Formula; Space group; Case; Functional; Remark; Result; experimental value
Ga₂SeS; -; neutral missing Ga atom (v_{Ga}) (next to 1 Ga, 1 S and 2 Se) in a sheet, 36-atom cell; PBE; doubtful; work function 5.80 eV; -
LaSO; Cmce; -; PBEsol; -; ΔEf -2.71 eV/atom; -
Sb₂Se₃ (antimony selenide); Pnma; -; PET-OMat-S+D3(BJ) (machine-learned potential); -; volume per atom 26.4 Å³/atom; volume = 26.92 Å³/atom (diffraction)
osmium ruthenium arsenide OsRuAs₄; P2/m; (110) surface, 8.0 Å film; PBEsol; doubtful: it includes the strain energy of another functional's geometry; surface energy per unit area 1.52 J/m²; -
scandium indium aluminum oxide ScIn₂AlO₆; R3; Pb-on-Sc substitution (Pb_{Sc}), 1 in 4; PBEsol; doubtful; total magnetization of the cell 0.926 Bohr magnetons; -
WNbS₂Se₂; P3m1; N-on-S substitution (N_{S}) (next to 3 Nb), 1 in 8; vdW-DF-C09; -; density of states within about 0.4 eV of the Fermi energy 0.359 states/eV per atom; -
SiGe; C2/c; (001) surface, 13.9 Å film, hydrogen-capped; HSE06@PBE; -; electron affinity (EA) 3.47 eV; -
InBNSb; P3m1; -; PET-OMAD-S (machine-learned potential); -; volume per atom 17.0 Å³/atom; -